With HSE06@PBE, we obtain for the trigonal InCsI2 (10-10) surface (space group P-3m1) (9.0 Å film) a theoretical VBM–CBM gap of 3.24 eV.
Calculations on the (010) surface of Pt3Se2Te4 (space group Cm) (4.0 Å film) with PBE yield a theoretical VBM–CBM gap of 0.77 eV.
With LDA, we obtain for trigonal GaIn3Se2S2 (space group P3m1) a theoretical VBM–CBM gap of 0.34 eV.
Calculations on the cubic Cu2O (111) surface (space group Pn-3m) (5.0 Å film) with HSE06 yield a theoretical VBM–CBM gap of 2.03 eV. Experiment gives bulk Cu2O (Pn-3m) a band gap of 2.17 eV (0 K, direct).
With PBE, we obtain for the (11-20) surface of TaSi3C4 (space group P3m1) (4.7 Å film) a theoretical VBM–CBM gap of 0.00 eV.
With HSEsol, we obtain for the rhombohedral CuAgBr2 (11-20) surface (space group R3m) (8.4 Å film) a theoretical VBM–CBM gap of 2.40 eV.
Calculations on the (11-20) surface of Na6SbBi (space group P-6m2) (13.4 Å film) with HSE06 yield a theoretical VBM–CBM gap of 0.47 eV.
With HSE06@PBE, we obtain for the (111) surface of diamond cubic Si (space group Fd-3m) (12.6 Å film, hydrogen-capped) a theoretical VBM–CBM gap of 1.56 eV. In the lab, bulk Si (diamond cubic, Fd-3m) shows a band gap of 1.12 eV (300 K, absorptance spectroscopy with Tauc analysis).